crystal, symmetry, case, measured, functional, remark, result
reidite (zirconium silicate), -, at 15 GPa, ZrSiO4 (I41/a) at ambient pressure: volume = 10.09 Å³/atom (diffraction), SCAN+rVV10, -, volume 9.3 Å^3/atom
ordered MgS₀.₆Se₀.₄, Cm, +1.2% biaxial strain in the (001) plane, -, PET-OMAD-S (machine-learned potential), -, volume 24.1 Å^3/atom
LiMn3S4F2, P-3m1, -1% uniaxial strain along [11-20], -, r2SCAN+rVV10, -, unit cell dimension a 3.399 angstrom; cell length c 15.88 angstrom; theoretical density 3.558 g/cm3; mean nearest-neighbor separation 2.309 angstrom; minimum first-shell distance around S 2.342 angstrom; longest S bond length in the first coordination shell 2.575 angstrom
Sn₃S₅Te, P3m1, -, -, revTPSS, -, density of states N(E) averaged over approximately E_F ± 0.2 eV 0.165 states/eV per atom
In2Sc2AlN5, R3m, on the lattice of Y2Sc2AlN5, -, DFT (PBEsol), without LO-TO splitting, highest optical phonon frequency at Γ 615 cm^-1
AuPbSb, F-43m, -, -, r2SCAN meta-GGA, -, lowest zone-center optical phonon frequency (negative if imaginary) 66.34 cm^-1
ordered Hg₀.₅Cd₀.₅SnSe₂, C2/m, -, -, DFT-LDA, -, density of states N(E) averaged over approximately E_F ± 0.2 eV 0.141 states/eV per atom
ordered Ga₀.₂₅Al₀.₇₅P₀.₇₅Sb₀.₂₅, Cm, -, -, r2SCAN meta-GGA, -, unit cell dimension a 14.81 angstrom; b-axis length 3.981 angstrom; cell length c 6.895 angstrom; theoretical density 3.368 g/cm3; mean nearest-neighbor separation 2.409 angstrom; conventional-cell β 117.6 deg